| compound | symmetry | system | method | remark | result | observed |
|---|---|---|---|---|---|---|
| Hf3 S1 Se4 Te1 | P3m1 | neutral selenium on the sulfur site, 36-atom cell, from the pure elements | PBE+D3(BJ) | - | formation energy E_f 0.53 eV | - |
| A-type lutetia | P-3m1 | - | PBE0@PBE | - | calculated bandgap energy 6.46 eV | Lu2O3 (Ia-3): band gap 5.5 eV (optical edge) |
| O8 Ti3 Zr1 | Cm | neutral lithium interstitial, 36-atom cell | GGA-PBEsol | - | max. displacement of host atoms 0.082 Å | - |
| Nb1 Sb1 Ta2 | Ama2 | - | MACE-MPA-0 (machine-learned potential) | - | average volume per atom 18.6 Å3/atom | - |
| Hf5 N8 Zr1 | R-3m | - | DFT-LDA | doubtful: it includes the strain energy of another functional's geometry | E_form -1.97 eV atom⁻¹ | - |
| Ge1 Ni2 Si1 (001) surface | P21 | 9.1 Å film | GGA-PBE | doubtful: it includes the strain energy of another functional's geometry | γ_surf 0.54 J/m2 | - |
| Cr1 Sb2 Ti1 | - | thin (10-10)-oriented layer, about 14 Å thick, with Bi for the outermost Sb | r2SCAN meta-GGA | doubtful | work function φ 4.72 eV | - |
| Hg2 Mg1 S3 (11-20) surface | P3m1 | 8.2 Å film | PBEsol+D3(BJ) | doubtful: it includes the strain energy of another functional's geometry | γ_surf 0.63 J/m2 | - |
| In2 S1 Se1 | R3m | 2D sheet, 1 layer | HSE06@PBE | doubtful | E_vac − E_VBM 6.58 eV | - |
| Si4 Ti1 Zr1 | F222 | - | r2SCAN meta-GGA | - | density of states N(E) averaged over approximately EF ± 0.4 eV 0.315 states/eV per atom | - |
| C5 Ge1 Si6 | Pmm2 | neutral germanium on the carbon site (site 1 of 3), 48-atom cell, from the pure elements | PET-MAD-S 1.6 (machine-learned potential) | - | formation energy E_f 3.87 eV | - |
| theta-aluminum oxide (100) surface | - | 17.4 Å film | HSE06+D3(BJ) | - | calculated bandgap energy 5.94 eV | bulk Al2O3 (θ, C2/m): band gap 7.4 eV |